Calculated properties

PET-OMat-S+D3(BJ) (machine-learned potential) run on rock-salt ZnO [Fm-3m] finished: atomic volume = 10 Å^3/atom [lab value: ZnO (P63mc): volume = 11.90 Å³/atom (298 K, diffraction)]
DFT (r2SCAN) run on monoclinic Lu4O4H3F [No. 6] finished: atomic volume = 12 Å^3/atom
DFT (r2SCAN) run on orthorhombic ZnSrO2 [No. 63] finished: atomic volume = 14 Å^3/atom [lab value: ZnSrO2 (Pnma): volume = 13.90 Å³/atom (diffraction)]
MACE-MPA-0 (machine-learned potential) run on orthorhombic VTi2Si2Ge [No. 65] finished: atomic volume = 15 Å^3/atom